DFT results

Calculations on Mo2Cu3Ni (space group P-6m2) with DFT (PBEsol) (remark: without LO-TO splitting) yield a highest optical phonon frequency at Γ of 273 cm-1.
With PET-OMAD-S (machine-learned potential), we obtain for Cu2CdSiSTe2Se (space group No. 8) (+1.2% shear strain between [100] and [010]) (remark: without LO-TO splitting) a highest optical phonon frequency at Γ of 428 cm-1.
With r2SCAN meta-GGA, we obtain for the francium rubidium bromide FrRb3Br4 (space group No. 65) (remark: without LO-TO splitting) a highest optical phonon frequency at Γ of 93 cm-1.
With HSE06 hybrid DFT, we obtain for Hf5Ag intermetallic (space group No. 123) (remark: without LO-TO splitting) a highest optical phonon frequency at Γ of 145 cm-1.
Calculations on zinc telluride with rev-vdW-DF2 (remark: without LO-TO splitting) yield a highest optical phonon frequency at Γ of 172 cm-1. When it is measured, the highest zone-centre phonon is 177 cm⁻¹ (zinc blende, single crystal, 300 K, off-resonance Raman).
Calculations on Ba2LuPO6 (space group No. 225) (+1.6% biaxial strain in the (001) plane) with optPBE-vdW (remark: without LO-TO splitting) yield a highest optical phonon frequency at Γ of 701 cm-1.
Calculations on germanium diphosphide (space group No. 205) (at 16 GPa) with vdW-DF3-opt2 (remark: without LO-TO splitting) yield a highest optical phonon frequency at Γ of 505 cm-1.
With rev-vdW-DF2, we obtain for NbTe2Br2 (space group No. 2) (remark: without LO-TO splitting) a highest optical phonon frequency at Γ of 260 cm-1.